Simulation summary

compound; space group; system; theory; remark; result; experimental value
Sr2GaO4; I4/mmm, No. 139; -; PBEsol; without LO-TO splitting; highest zone-center phonon 613 cm-1; -
chalcopyrite AgInTe2; -; -; M11; -; calculated band gap 5.0 eV; band gap 1.04 eV
ordered AgCl0.75Br0.25; I-42m, No. 121; -; PBEsol; -; electron effective mass 0.24 m_e; -
CaMg5Se6; C2/m, No. 12; -; vdW-DF-C09; -; volume 21 Å³/atom; -
zinc blende MgSe; F-43m, No. 216; biaxially strained by +1.2% in the (111) plane; HSE06; -; calculated smallest direct gap 3.469 eV; unstrained MgSe (zinc blende, F-43m): band gap 4.05 eV (300 K)
ScCu5; F-43m, No. 216; -; MACE-MPA-0 (machine-learned potential); without LO-TO splitting; highest zone-center phonon 311 cm-1; -
SrCu2P4; I4/mmm; -; HSE06; -; density of states within about 0.2 eV of the Fermi level 0.218 states/eV per atom; -
ordered HfTa0.5Nb0.5Si0.25Ge0.75; C2, No. 5; -; PBEsol; doubtful: it relaxed to a cell whose proportions differ from the given one's by over 8%; formation energy -0.7 eV/atom; -
Al3BP3N; Pmm2; -; PET-OMat-S (machine-learned potential); -; formation energy -0.4 eV/atom; -
GaAl4As4Bi; I-4m2, No. 119; -; mBEEF; -; volume 25 Å³/atom; -
Rb2NaBeF6; Fm-3m, No. 225; -; PET-MAD-S 1.6 (machine-learned potential); -; "shear modulus (Hill average) 20.02 GPa; Young's modulus (Hill average) 52.75 GPa; elastic constant C11 66.45 GPa; elastic constant C12 38.96 GPa; elastic constant C44 25.77 GPa; Poisson's ratio (Hill average) 0.317"; -
HfPb2; Cmcm, No. 63; -; HSEsol+SOC; -; volume 24 Å³/atom; -